* Hf3CN2 [P-3m1], on the lattice of Ti3CN2: PW91 density of states N(E) averaged over approximately EF ± 0.4 eV 0.206 states/eV per atom
* Al2B4N5As [No. 156]: PBE+D3(BJ) volume per atom 10.6 Å³ per atom
* PbSi7C8 [No. 156], +0.75% uniaxial strain along [0001]: LDA volume per atom 11.1 Å³ per atom
* NdV3P3 [Pmc21]: PBE a-axis lattice constant 3.551 Å, lattice parameter b 8.288 Å, c lattice constant 8.385 Å
* AuLiBrI [No. 156]: PBE+D3(BJ) enthalpy of formation -0.77 eV atom⁻¹
* IrCuAl2 [No. 156], on the lattice of NiCuAl2: PBEsol in-plane ρλ product 8.794 10⁻¹⁶ Ω m², product of resistivity and electron mean free path along the c direction 8.831 10⁻¹⁶ Ω m²
* Pb4SSe2Te [R3m]: LAK (remark: doubtful: it includes the strain energy of another functional's geometry) enthalpy of formation -0.66 eV atom⁻¹
* argutite (GeO2), +1.5% shear strain between [110] and [001]: PET-OMat-S+D3(BJ) (machine-learned potential) strain energy per atom 0.968 meV/atom, shear component of the stress tensor 2.122 GPa
* Nb2SiN [No. 123], +0.75% shear strain between [110] and [001]: PET-OMAD-S (machine-learned potential) strain energy per atom 0.137 meV/atom, shear component of the stress tensor 0.401 GPa
* ordered Mg0.25Zn0.75O [No. 8], -3% biaxial strain in the (100) plane: PBE d_max from O to its first coordination shell 1.994 Å, strain perpendicular to the (100) plane 2.706 %
* K5AgSe3 [No. 189]: PBEsol (remark: doubtful) lowest zone-center optical phonon frequency (negative if imaginary) 25.32 1/cm, relative permittivity εr (electronic contribution, averaged over directions) 4.337, long-wavelength refractive index n∞ averaged over polarisation directions 2.083
* cubic perovskite BaZrO3: r2SCAN volume per atom 14.9 Å³ per atom; vs measured: volume 14.73 Å³/atom (diffraction)
* InGaNAs [No. 160], -2% biaxial strain in the (0001) plane: PBE volume per atom 19.1 Å³ per atom
* TiS2, 2D sheet, on the lattice of TiSe2: HSE06 valence band maximum below the vacuum level 6.60 eV
* InAlP2 [P3m1], -0.5% biaxial strain in the (0001) plane: HSE06@PBE theoretical electronic band gap 2.05 eV; vs measured: In0.5Al0.5P (zincblende random alloy, F-43m): smallest direct gap 2.6 eV (film, low-temperature optical absorption)
* HgZnSTe [P3m1]: Stillinger-Weber (force field) K0 64 GPa